DFT results

Al<sub>2</sub>PAs (space group R3m, no. 160) by PET-OMAD-S+D3(BJ) (machine-learned potential) => bulk modulus B 80 GPa
Fe<sub>2</sub>CoNi (space group P4/mmm, no. 123), -1% equibiaxial strain in (001) by PBE => magnetization M 2.02 μ_B/atom
TaNbAl<sub>6</sub> (space group P4/mmm, no. 123) by PBEsol => DOS near E<sub>F</sub> (about ±0.2 eV) 0.542 states/eV per atom
TaVMoSi<sub>6</sub> (space group P2, no. 3), -1.2% equibiaxial strain in (001) by AM05 => DOS near E<sub>F</sub> (about ±0.2 eV) 0.379 states/eV per atom
Ti<sub>2</sub>NbN<sub>3</sub> (space group P-3m1, no. 164) by rSCAN => DOS near E<sub>F</sub> (about ±0.2 eV) 0.432 states/eV per atom
Mo<sub>2</sub>SSe<sub>2</sub>Te (space group P3m1, no. 156), -1.6% equibiaxial strain in (0001) by GW (G₀W₀@PBE) => calculated E<sub>g</sub> 0.93 eV
β-Si3N4 (space group P63/m), at 5 GPa by GFN1-xTB (tight binding) (remark: without LO-TO splitting) => top zone-centre optical mode 882 cm^-1 [lab value: Si3N4 (beta, P63/m) at ambient pressure: highest zone-centre phonon 1045 cm⁻¹ (ceramic, 300 K, micro-Raman)]
HfRuCrN<sub>3</sub> (space group I4mm, no. 107) by PET-OMat-S (machine-learned potential) => average volume per atom 10.3 Å^3/atom